DFT results

cubic Mn7HfO12 (Pa-3) was studied in r2SCAN+U, where its V/N equals 11.2 Å^3/atom.
LiGaS2 (Pna21) was studied in r2SCANh, where its calculated Eg (direct) equals 4.33 eV, its calculated band gap including spin-orbit coupling equals 4.32 eV, its ρ equals 2.92 g cm⁻³ and its energy relative to competing phases equals -105 meV/atom. Measurements on it find a band gap of 3.93 eV (300 K, optical absorption), a band gap of 4.15 eV (orthorhombic Pna21, single crystal, optical absorption) and a density of 2.94 g/cm³ (calculated X-ray density).
The (10-14) surface of TlH3Br4 (R-3c) was studied in r2SCAN+rVV10, where its γ_surf equals 0.15 J/m².
orthorhombic ZrNbWN5 (Pnma) was studied in r2SCAN meta-GGA, where its E_form equals -0.99 eV/atom.
Within r2SCAN+rVV10, AgBiRuO4 (P4/nmm) is found to have a V/N of 12.6 Å^3/atom.
Within r2SCAN+rVV10, the triclinic SbBr2Cl9 (-1 1 1) surface (P-1) is found to have an ionization potential of 7.65 eV.
Within GGA-PBEsol, the Cr2GeC MAX phase (0001) surface is found to have an E_vac − EF of 4.99 eV.
Within r2SCAN meta-GGA, hexagonal Li3WO4(OH) (P63mc) is found to have an E_form of -2.16 eV/atom.
monoclinic MnVSe3F (C2/m) was studied in r2SCAN+rVV10, where its net spin moment equals 0.83 μB/atom.
Within GGA-PBEsol, rhombohedral Nb2FeC (R-3m) is found to have an incompressibility of 191 GPa.
tetragonal NbSiO4 (I41/amd) was studied in r2SCAN meta-GGA, where its maximum on-site magnetic moment equals 0.54 Bohr magnetons, its net magnetization equals 0.00 T and its energy change from FM to the most stable non-FM ordering equals -13 meV per magnetic atom.
the monoclinic Mg3MoN4 (1 0 1) surface (C2) was studied in r2SCAN meta-GGA, where its γ_surf equals 1.43 J/m².
Zn3GeO5 (R-3m) was studied in r2SCAN meta-GGA, where its E_form equals -1.68 eV/atom.
Within r2SCAN meta-GGA, rhombohedral Sn5Si (R-3m) is found to have a calculated bandgap energy of 0.00 eV.
BaMg3O4 (P63/mmc) was studied in r2SCAN meta-GGA, where its ρ equals 4.86 g cm⁻³, its energy relative to competing phases equals 252 meV/atom and its E_coh per atom equals 4.98 eV/atom.
Within r2SCAN meta-GGA, orthorhombic Li2Mn2GeO5 (Imm2) is found to have an E_form of -1.97 eV/atom.